Simulation summary

trigonal AgLi2IrH6 (space group P-3m1, no. 164) by SevenNet-0 (machine-learned potential) (remark: without LO-TO splitting) -> highest optical phonon frequency at Γ 2114 cm-1
hexagonal La3IrCuNiAl3 (space group P-62m, no. 189) by PET-OMat-S (machine-learned potential) (remark: without LO-TO splitting) -> highest optical phonon frequency at Γ 312 cm-1
Sc4CPb2 (space group I4/mmm) by PET-OMat-S (machine-learned potential) (remark: without LO-TO splitting) -> highest optical phonon frequency at Γ 526 cm-1
Cs4Au2PAs (space group Amm2) by DFT-PBEsol (remark: without LO-TO splitting) -> highest optical phonon frequency at Γ 296 cm-1
ScAlBr6 (space group Fm-3m) by PET-MAD-S 1.6+D3(BJ) (machine-learned potential) (remark: without LO-TO splitting) -> highest optical phonon frequency at Γ 293 cm-1
cubic Ag3TlHfS4 (space group P-43m, no. 215) by PET-OMAD-S (machine-learned potential) (remark: without LO-TO splitting) -> highest optical phonon frequency at Γ 390 cm-1
cubic Zr3Rh (space group Pm-3n, no. 223) by DFT-PBEsol (remark: without LO-TO splitting) -> highest optical phonon frequency at Γ 252 cm-1
BiSeI (space group P21/m) by DFT (LDA) (remark: doubtful: it relaxed to a cell whose proportions differ from the given one's by over 8%; without LO-TO splitting) -> highest optical phonon frequency at Γ 178 cm-1 [measured: BiSeI (Pnma): highest zone-centre phonon = 181 cm⁻¹ (film, Raman)]